First-principles data

| formula | space group | system | functional | remark | result | measured |
|---|---|---|---|---|---|---|
| Li2W2O7 | No. 2 | (001) biaxial strain, ε = +2% | HSE06@PBE | - | computed band gap 5.32 eV | unstrained Li2W2O7 (P-1): optical gap 4.03 eV (powder, absorption onset in UV-Vis diffuse reflectance) |
| cubic CsSnBr3 | No. 221 | - | MACE-MPA-0 (machine-learned potential) | without LO-TO splitting | highest Γ-point phonon frequency 57 cm⁻¹ | - |